DFT results

Co3Sn2S2 (R-3m), no spin by PBEsol -> a-axis length 5.284 Å, c 12.98 Å, ρ_calc 7.592 g/cm^3, average nearest-neighbor distance 2.281 Å; vs measured: Co3Sn2S2 (rhombohedral, R-3m): a = 5.361, c = 13.136 Å (123 K), density = 7.23 g/cm³ (calculated from lattice parameters)
Co1 Cr1 O6 Sr2 (P4/mmm) by PBEsol -> DOS near E_F (about ±0.2 eV) 0.592 states/eV per atom, near-E_F spin polarization 15.77 %, maximum site-projected spin moment 1.874 μ_B
Ge2 Pb1 Se1 Te2 (P3m1) by r2SCAN -> average electron effective mass 0.23 m_0
Mn1 O3 V1 (R3c) by PBEsol -> ρ_calc 5.750 g/cm^3, average nearest-neighbor distance 1.906 Å, a-axis length 4.641 Å, c 14.29 Å, average distance from the Mn site to its 6 nearest neighbors 1.942 Å
Bi1 Sb3 Se2 Te4, two-dimensional structure, uniaxial strain ε_yy = +1.6%, y in-plane and ⊥ shortest lattice vector by PBEsol -> transverse in-plane strain ε_trans -0.337 %
Pb3Cd3S2Se4 (P4mm), -0.8% biaxial strain in the (110) plane by r2SCAN -> strain energy per atom 1.625 meV/atom, half-trace of the in-plane stress tensor (compression negative) -1.139 GPa
Ca5 Ni1 O15 V4 (P-3m1) by PBE+U -> net magnetization 0.00 μ_B/atom
cuprite (red copper oxide), uniaxially strained by +2% along [111] by GW (G0W0@PBE) -> theoretical minimum direct band gap 1.000 eV; vs measured: unstrained Cu2O (Pn-3m): band gap = 2.2 eV (direct)
ordered Hf0.5Ti0.5Br4 (P2) by PBE (remark: doubtful: it includes the strain energy of another functional's geometry) -> ΔE_f -1.44 eV/atom
B2 Lu1 Ru3 (P6/mmm), biaxial ε_∥ = -3%, (0001) plane by PET-OMat-S (machine-learned potential) -> volume per atom 12.5 A^3/atom; vs measured: unstrained B2 Lu1 Ru3 (P6/mmm): volume = 12.88 Å³/atom (diffraction)
Cd1 Hg2 S1 Te2 (P3m1) by PBEsol -> bulk modulus K 45 GPa
Hf2 Mo3 N5 (I4/mmm) by LDA (remark: doubtful) -> DOS near E_F (about ±0.2 eV) 0.470 states/eV per atom